Simulation summary

Q: What does PBEsol give for a neutral vacant carbon site (next to 1 Ga and 3 V) in C2GaV [R3m] (28 atoms per supercell) (remark: doubtful: the moment doesn't fit the electron count, so bands are partly filled on this k-mesh)?
A: The net spin moment of the cell is 1.848 μB and the largest spin moment on one atom is 0.417 μB.

Task: estimate the PET-MAD-S 1.6 (machine-learned potential) result for Ca2H6Os(111) surface [Fm-3m] (16.5 Å thick film).
Answer: surface energy 0.64 J/m2

Q: What does PET-MAD-S 1.6 (machine-learned potential) give for a free-standing 2D crystal of MoS4V [Pmma] (1 ML) (remark: doubtful: it includes the strain energy of another functional's geometry)?
A: The formation energy is -1.00 eV/atom.

Q: What does HSE06@PBE give for a neutral S vacancy (site 2 of 6) in InSb3S6 [Cm] (30-atom cell) (remark: doubtful: the step to a band edge, which was taken from another method's bands, may not hold here)?
A: The computed widest gap near the Fermi level is 0.233 eV and the computed gap between filled and empty levels is 0.233 eV.

Q: What does RPBE give for SiSn(0001) surface [P-6m2] (hydrogen-terminated film, 21.1 Å thick)?
A: The computed band gap is 0.27 eV.

Q: What does LDA give for zirconium(IV) sulfide(100) surface [Pca2_1] (12.8 Å thick film) (remark: doubtful: it includes the strain energy of another functional's geometry)?
A: The surface energy is 1.12 J/m2.

Q: What does revPBE+D3(BJ) give for rhombohedral perovskite lanthanum gallate(11-20) surface (5.5 Å thick film)?
A: The ionization potential is 5.65 eV.

Task: estimate the r2SCAN result for antimony-site tin in IMnSbSe2 [C2/m] (16.7% Sn doping).
Answer: lattice constant a 13.53 Å, lattice constant b 4.035 Å, lattice constant c 10.22 Å, mean distance from the doped site to its 5 nearest neighbours 2.990 Å and change in volume per atom -0.219 %

Q: What does PBEsol give for cubic argentous oxide(111) surface [Pn-3m] (8.1 Å thick film)?
A: The electron affinity is 4.57 eV.

Task: estimate the r2SCAN result for CoFe2Mn2(100) surface [C2/m] (17.2 Å thick film).
Answer: work function 4.04 eV

Q: What does SevenNet-l3i5 (machine-learned potential) give for As3Sb [R-3m]?
A: The formation energy is 0.00 eV/atom.

Q: What does PBEsol give for a free-standing 2D crystal of GaInSSe?
A: The computed band gap is 1.81 eV.

Task: estimate the PBEsol result for the neutral oxygen self-interstitial in hexagonal lanthanum oxysulfide [P-3m1] (30-site supercell, all Δμ = 0 relative to the elemental phases).
Answer: formation energy -0.59 eV

Task: estimate the WC result for a neutral hydrogen interstitial defect in Sb2SrZn2 [P-3m1] (30-site supercell, all Δμ = 0 relative to the elemental phases) (remark: doubtful: it includes the strain energy of another functional's geometry).
Answer: formation energy 1.14 eV

Task: estimate the LDA result for Al3In(100) surface [I4/mmm] (6.3 Å thick film).
Answer: density of states within about 0.2 eV of the Fermi level 0.455 states/eV per atom

Q: What does r2SCAN give for yttrium-site hafnium in C14 Os2Y [P6_3/mmc] (25% Hf doping)?
A: The density of states within about 0.4 eV of the Fermi level is 0.870 states/eV per atom.

Q: What does GW (G0W0@PBE) give for GeLi2S4Sr [I-42m]?
A: The computed band gap is 3.66 eV.
In experiments on it, the band gap is 3.75 eV (powder, optical absorption edge).

Task: estimate the revPBE result for Au2BaO4Pb(010) surface [C2/m] (9.5 Å thick film) (remark: doubtful: it includes the strain energy of another functional's geometry).
Answer: surface energy 0.34 J/m2

Task: estimate the PBEsol result for NiSi2Ti [Pmn2_1].
Answer: density of states within about 0.2 eV of the Fermi level 0.371 states/eV per atom

Task: estimate the PBEsol result for Au substituting for Cu (site 4 of 4) in Pt2NiCu9 [P4/mmm] (5.56% Au) (remark: doubtful).
Answer: density of states within about 0.4 eV of the Fermi level 0.471 states/eV per atom

Q: What does PBE give for silicon-site niobium in γ-ferrous orthosilicate (1/4 substitution)?
A: The density of states within about 0.4 eV of the Fermi level is 0.332 states/eV per atom, the spin polarisation near the Fermi level is -99.92 %, the net spin moment of the cell is 31 μB and the largest spin moment on one atom is 3.455 μB.

Task: estimate the MACE-MPA-0 (machine-learned potential) result for a free-standing 2D crystal of Cl6FeSc.
Answer: mean in-plane Young's modulus of the sheet 19.40 N/m

Q: What does LDA give for InNi4Sb [P-6m2]?
A: The density of states within about 0.2 eV of the Fermi level is 0.689 states/eV per atom.

Q: What does PBEsol give for elemental silver?
A: The volume is 16.6 Å³/atom.
As measured, it has a volume of 17.05 Å³/atom (293 K, diffraction).

Q: What does r2SCAN give for Cl substituting for S in a sheet of HfSnS2Se2 (25% Cl)?
A: The density of states within about 0.4 eV of the Fermi level is 0.177 states/eV per atom.

Q: What does HSE06@PBE give for Cd2SSe(11-20) surface [P3m1] (8.4 Å thick film)?
A: The electron affinity is 4.06 eV.

Task: estimate the PBE result for Cr2P3W [P-6m2].
Answer: density of states within about 0.4 eV of the Fermi level 0.546 states/eV per atom

Task: estimate the PBE result for the (010) surface of In4GaPAs4 [Imm2] (8.4 Å film).
Answer: ionization potential 4.77 eV

Task: estimate the PBEsol result for Co2MoNb3 [Fmm2].
Answer: density of states within about 0.2 eV of the Fermi level 0.943 states/eV per atom

Q: What does PBEsol give for As2CaCo2(101) surface [I4/mmm] (11.0 Å thick film)?
A: The surface energy is 1.22 J/m2.

Q: What does r2SCAN+D3(BJ) give for the neutral arsenic self-interstitial in cubic boron arsenide [F-43m] (32 atoms per supercell)?
A: The net spin moment of the cell is 1 μB and the largest spin moment on one atom is 0.129 μB.

Task: estimate the PBEsol result for silicon-site indium in Mg2O6SiTi [R3] (1/4 substitution).
Answer: net spin moment of the cell 0.999 μB and largest spin moment on one atom 0.099 μB